Simulation summary

[a search for hops corrected in HSE06 (with a learned potential, which alone relaxed some or all structures)] orthorhombic CaSc2O4 (calcium scandate) [Pnma], ion: H, by: interstitial, directions: 3 (remark: here with no correction for the supercell's size): HSE06 3D percolation barrier for interstitial H migration = 0.951 eV
[DFT-r2SCAN] trigonal Sc4V2O9 [P-3c1]: elongation of the Wulff shape = 1, equilibrium crystal shape (ECS) flatness = 1.02, proportion of the equilibrium particle surface occupied by the dominant facet type = 53 %, average surface energy of the equilibrium crystal shape = 1.36 J/m2, formation energy of a 5 nm nanoparticle = -3.278 eV per atom
[DFT-r2SCAN] tetragonal Cu2CdGeS4 (copper cadmium germanium sulfide) [I-42m]: calculated density = 4.62 g/cc, energy above the lowest-energy combination of other phases = -5 meV/atom, cohesive energy Ec = 3.59 eV per atom [measured: Cu2CdGeS4 (orthorhombic, Pmn21): density 4.6 g/cm³ (from X-ray cell)]
[DD-r2SCANH with spin-orbit coupling] tetragonal ordered Cd0.5Zn0.5Se [P-4m2]: calculated VBM–CBM gap = 2.03 eV [measured: Cd0.5Zn0.5Se (alloy, F-43m): band gap 2.1 eV (experimental value quoted from Adachi's 2009 compilation)]
[r2SCAN+D4] orthorhombic Ac3N2 [Fddd]: maximum local magnetic moment = 0.06 μ_B, saturation magnetisation μ_0M_s = 0.07 T, magnitude of the spin polarisation of the Fermi-level density of states = 11 %
[r2SCAN+rVV10] orthorhombic Rb2AuCd [Cmcm]: calculated density = 5.45 g/cc, energy above the lowest-energy combination of other phases = 37 meV/atom, cohesive energy Ec = 1.83 eV per atom, DOS at the Fermi level = 0.43 per eV per atom
[DFT-r2SCAN] FeCoSi [P-3m1]: B0 = 245 GPa
[DFT-r2SCAN] orthorhombic La2SnSb(010) surface [Cmcm]: specific surface energy = 0.61 J/m2
[DFT-r2SCAN] orthorhombic lanthanum scandate: total magnetic moment per atom = 0.00 μB/atom
[RPBE] orthorhombic Zr2Zn3Al [Pmm2]: ΔE_C (RPBE) = 1.19 eV
[DFT-r2SCAN] Na2Ti2As2O [I4/mmm]: total magnetic moment per atom = 0.00 μB/atom
[DFT-r2SCAN] monoclinic ordered NiGe0.5Si0.5(011) surface [P21/m], nonmagnetic calculation: electron work function = 4.76 eV
[DFT-r2SCAN] monoclinic SrSn3Se4 [Pm]: total magnetic moment per atom = 0.00 μB/atom
[r2SCAN+U] orthorhombic InMoO4 [Cmmm]: B0 = 209 GPa
[r2SCAN+U] neodymium orthoferrite perovskite(100) surface (remark: with the H2O split): Ead of H2O on a metal(loid) cation = -1.77 eV, E_ads(CO) − E_ads(H2O) on a metal or metalloid ion = 1.36 eV
[DFT-r2SCAN] TiNiCu [P4/nmm]: B0 = 172 GPa
[HSE06+D3] tetragonal TlNdTe4 [P4/nbm] (remark: 4f levels left out): calculated minimum vertical gap between the valence and conduction bands = 1.63 eV, bandgap calculated with spin–orbit coupling (SOC) = 0.47 eV
[r2SCAN+rVV10] orthorhombic Na2ZnS2 [Ibam]: calculated VBM–CBM gap = 3.13 eV
[DFT-r2SCAN] hexagonal BaAgAs(11-24) surface [P63/mmc]: specific surface energy = 0.67 J/m2
[r2SCAN+rVV10] rhombohedral ordered InTe0.5Se0.5 [R3m]: volume = 32.6 Å³ per atom
[DFT-r2SCAN] orthorhombic CdPdO2 [Pmna]: calculated minimum vertical gap between the valence and conduction bands = 1.34 eV
[DFT-HSE06] rutile hafnium oxide: calculated minimum vertical gap between the valence and conduction bands = 5.63 eV [measured: HfO2 (phase not stated): smallest direct gap 5.9 eV]
[r2SCAN+U] CaCrP2O7 [P-1]: B0 = 67 GPa
[DFT-r2SCAN] orthorhombic Y3Ni6Pb5 [Immm]: formation enthalpy = -0.27 eV per atom
[r2SCAN+rVV10] cubic La3SbO [Pm-3m]: elongation of the Wulff shape = 1, equilibrium crystal shape (ECS) flatness = 1, proportion of the equilibrium particle surface occupied by the dominant facet type = 31 %, average surface energy of the equilibrium crystal shape = 0.943 J/m2, formation energy of a 5 nm nanoparticle = -1.619 eV per atom, sphericity (Wulff construction) = 0.96
[r2SCAN+rVV10] CoIn24As7Te24 [P1]: modulus of elasticity in shear = 15 GPa, elastic modulus (E) = 40 GPa
[r2SCAN+rVV10, against HSE06's band edges] cubic ordered In0.875Al0.125As [F-43m], Ni_i: donor ionization energy = 0.20 eV, distance of the deepest charge transition level from the closer band edge = 0.20 eV
[DFT-r2SCAN] monoclinic La3Mg3Ru2(100) surface [C2/m]: adsorption energy of intact H2O (r²SCAN) = -0.63 eV
[DFT-r2SCAN] orthorhombic K2(NO2)(NO3) [Ima2]: formation enthalpy = -1.00 eV per atom
[DFT-r2SCAN] orthorhombic Y5Al2O2 [Imma]: formation enthalpy = -1.56 eV per atom
[r2SCAN+U] orthorhombic CaMoO3: E_f(V_O) at the surface = 3.91 eV
[DFT-r2SCAN] GdGaAl [P-6m2]: formation enthalpy = -0.63 eV per atom